Q: What does PBEsol give for tetragonal Ti2ScRbO6 (I-42m) (at 2.5 GPa)?
A: The volume is 11.0 Å³ per atom.

Task: estimate the PBE+U result for triclinic CoFe4Li3O8 (P-1).
Answer: lattice constant a 5.955 Å, lattice constant b 5.966 Å and lattice constant c 5.989 Å

Task: estimate the PBE+D3(BJ) result for Ga3TeSe2 (Cm).
Answer: lattice constant a 16.29 Å, lattice constant b 3.888 Å, lattice constant c 12.21 Å, density 5.200 g/cm³, mean distance to the nearest neighbour 2.489 Å and β of the conventional cell 125.2 °

Task: estimate the LDA result for Ti4InAlN2 (P-6m2) (-2.4% biaxial strain in the (11-20) plane).
Answer: calculated band gap 0.00 eV

Q: What does PET-OMat-S (machine-learned potential) give for orthorhombic ordered Zr0.5Ti0.5O2 (Pmn21)?
A: The volume is 19.3 Å³ per atom.

Task: estimate the GFN1-xTB (tight binding) result for 3C-SiC (F-43m) (+1% biaxial strain in the (001) plane).
Answer: volume 11.4 Å³ per atom
As measured, unstrained SiC (F-43m) has a volume of 10.35 Å³/atom (diffraction).

Task: estimate the r2SCAN result for monoclinic ordered Cd0.5Zn0.5O (Cm) (-3% biaxial strain in the (001) plane).
Answer: calculated band gap 0.37 eV

Q: What does PET-OMAD-S (machine-learned potential) give for rhombohedral In2Al7Ni6 (R3) (+2.4% uniaxial strain along [1-100], other dimensions held)?
A: The energy relative to the unstrained cell is 5.376 meV/atom and the uniaxial stress, positive in tension is 4.906 GPa.